Computed values

crystal	symmetry	case	method	remark	result	measured
ZrHfC2	P4/mmm	ε_[001] = -3.6%, uniaxial	r2SCAN	without LO-TO splitting	highest phonon wavenumber at q = 0 (without LO–TO splitting) 638 cm⁻¹	-
Sr2HfMnO6	P4/mmm	-	PET-OMat-S (machine-learned potential)	not the ground state	K_0 143 GPa	-
AlGaIn2O6	R3	-	SevenNet-l3i5+D3(BJ) (machine-learned potential)	-	E_form -2.04 eV/atom	-
vacancy-ordered double perovskite SnCs2Cl6	Fm-3m	(001) in-plane biaxial strain of +2%	LDA	-	computed lowest direct bandgap 2.420 eV	unstrained SnCs2Cl6 (Fm-3m): optical gap = 4.53 eV (powder, diffuse reflectance)
AlScIn2N4	R3m	-	PBEsol	-	computed lowest direct bandgap 1.644 eV	-
Ga3InN4	Pm	ε_[010] = -2%, uniaxial	GFN1-xTB (tight binding)	-	volume 13.8 A^3/atom	-
NiCoSi	F-43m	-	PBE	doubtful	volume 12.9 A^3/atom	-
Ni2Ge	P6_3/mmc	(0001) in-plane biaxial strain of -1%	PET-MAD-S 1.6 (machine-learned potential)	-	volume 11.3 A^3/atom	-
Nb4Ta4SiCN4	C222	(001) in-plane biaxial strain of -4.5%	PBEsol	-	maximum first-shell bond length around carbon 2.120 angstrom; (001) out-of-plane strain 3.998 %	-
InSe	Fm-3m	on the lattice of InTe	PBEsol	-	near-Fermi-level density of states (DOS, window half-width ≈ 0.2 eV) 0.600 states/eV per atom; stiffness matrix element C12 27.14 GPa	-
Hg2AsF	P-6m2	-	PBE	-	ρ_calc 8.343 g cm⁻³; mean nearest-neighbor separation 2.651 angstrom; lattice parameter along the a axis 4.591 angstrom; lattice parameter c 5.398 angstrom; mean distance d_avg of the 4 nearest atoms from the F site 2.663 angstrom	-
AlInAsSb	Pmm2	(001) in-plane biaxial strain of +0.5%	PBE	-	volume 29.6 A^3/atom	-